Computed values

DFT (r2SCAN) gives Ag2PbMnCl6 (space group R-3) a largest on-site spin moment of 4.569 Bohr magnetons.

SCAN+rVV10 predicts that VWO5 (space group P1) has a largest on-site spin moment of 0.933 Bohr magnetons.

DFT (r2SCAN) gives Ba3MnSb2O6 (10-10) (space group P-3m1) (10.0 Å thick film) a largest on-site spin moment of 4.077 Bohr magnetons.

hybrid DFT (HSE06) predicts that the (010) surface of NbCrTe5 (space group P21/m) (9.3 Å film) has a largest on-site spin moment of 3.537 Bohr magnetons.

HISS predicts that YFeF6 (space group Fm-3m) has a largest on-site spin moment of 4.349 Bohr magnetons.

HSEsol predicts that the (0001) surface of Fe4Co3 (space group R-3m) (17.0 Å film) has a largest on-site spin moment of 3.414 Bohr magnetons.

r²SCAN+D3(BJ) gives a neutral C self-interstitial (C(i)) in CuN3C3H4Cl (space group P-1) (cell size N_atoms = 24) (remark: doubtful: differences from other cells or methods may come from unequal k-meshes, smearings or other settings) a largest on-site spin moment of 0.368 Bohr magnetons.

r²SCAN+rVV10 gives a Fe-on-Zn substitution (FeZn) (site 2 of 3) in HgZn3Se2Te2 (space group R3m) (sublattice concentration 1/12) a largest on-site spin moment of 3.389 Bohr magnetons.

DFT (r2SCAN) gives Cs2CuMnI3Cl3 (space group Fmm2) a largest on-site spin moment of 4.273 Bohr magnetons.

DFT (r2SCAN) predicts that Bi substituting for Ca in Ca2Nb2O7 (space group C2/m) (1 in 6) (remark: doubtful: the result may have an error that comes from the set-up or the analysis) has a largest on-site spin moment of 0.180 Bohr magnetons.

DFT (r2SCAN) predicts that Cs2NiBr5 (100) (space group I4mm) (7.5 Å thick film) has a largest on-site spin moment of 0.897 Bohr magnetons.

HSE12 predicts that CuHgO2 (010) (space group C2/m) (4.5 Å thick film) has a largest on-site spin moment of 0.312 Bohr magnetons.

DFT (r2SCAN) gives α-copper(II) orthovanadate a largest on-site spin moment of 0.687 Bohr magnetons.

HSEsol predicts that NbW4CrN6 (space group P-6m2) (remark: not the ground state) has a largest on-site spin moment of 2.272 Bohr magnetons.

DFT-LDA gives Mn2Sn3O8 (space group C2/m) a largest on-site spin moment of 4.337 Bohr magnetons.

r²SCAN+D3(BJ)-ATM predicts that MgV4O10 (space group P-1) has a largest on-site spin moment of 0.773 Bohr magnetons.

DFT (PBEsol) gives a (100) film of Hf4Se (about 8 Å thick, with Ti for the outermost Hf) (remark: doubtful) a largest on-site spin moment of 0.888 Bohr magnetons.

AK13 gives kagome-staircase nickel orthovanadate a largest on-site spin moment of 1.618 Bohr magnetons. In experiments on it, the ordered moment is 2.4 μB (single crystal, for Ni, 0.1 K, single-crystal neutron diffraction).

HISS gives the (0001) surface of MnFe2Ni2 (space group R-3m) (4.0 Å film) a largest on-site spin moment of 4.156 Bohr magnetons.

EV93 gives Ag2PdCoF6 (110) (space group P-1) (12.8 Å thick film) a largest on-site spin moment of 2.966 Bohr magnetons.

DFT (r2SCAN) gives Na3PuO4 (space group Fmmm) a largest on-site spin moment of 2.690 Bohr magnetons.

hybrid DFT (HSE06) gives Mo4AlS8 (001) (space group I-4m2) (9.7 Å thick film) a largest on-site spin moment of 0.256 Bohr magnetons.

r²SCAN+D3(BJ)-ATM gives V5S8 (space group C2/m) a largest on-site spin moment of 1.877 Bohr magnetons. When V5S8 (C2/m) is measured, the ordered moment is 1.5 μB (for V, neutron diffraction).

WC predicts that Cs2MnCl6 (space group Fm-3m) has a largest on-site spin moment of 2.925 Bohr magnetons.

DFT (r2SCAN) gives Cs2TlRuF6 (110) (space group Fm-3m) (13.0 Å thick film) a largest on-site spin moment of 0.727 Bohr magnetons.

HSE06+D3(BJ) predicts that an ultrathin sheet of VPt2S3Se3 (space group Cm) (2-layer slab) has a largest on-site spin moment of 1.308 Bohr magnetons.

DFT (r2SCAN) gives a neutral vacant O site (VO) (site 2 of 2) in K2PbCr2O8 (space group R-3m) (cell size N_atoms = 26) (remark: doubtful) a largest on-site spin moment of 1.317 Bohr magnetons.

DFT (PBEsol) predicts that cupric selenate (space group P-1) has a largest on-site spin moment of 0.615 Bohr magnetons. When CuSeO4 (Pnma) is measured, the ordered moment is 0.9 μB (for Cu, give or take 0.1, at 7.2 K, by neutron diffraction, on a powder).

r²SCAN+SOC gives the (11-20) surface of Rb2NaMnH6 (space group P-3m1) (5.9 Å film) a largest on-site spin moment of 2.099 Bohr magnetons and a largest magnitude of the atomic orbital moment μL of 0.012 Bohr magnetons.

DFT (r2SCAN) predicts that a Lu-on-Ba substitution (LuBa) in Ba2LaRuO6 (space group P-1) (doped with 25% lutetium) (remark: not the ground state; doubtful: differences from other cells or methods may come from unequal k-meshes, smearings or other settings) has a largest on-site spin moment of 1.715 Bohr magnetons.

rVV10 predicts that Cl substituting for Se (site 4 of 4) in VMo2NbSe8 (space group P-6m2) (1 in 24) has a largest on-site spin moment of 0.929 Bohr magnetons.

LDA+U predicts that KFeMo2O8 (space group P-3) has a largest on-site spin moment of 4.138 Bohr magnetons.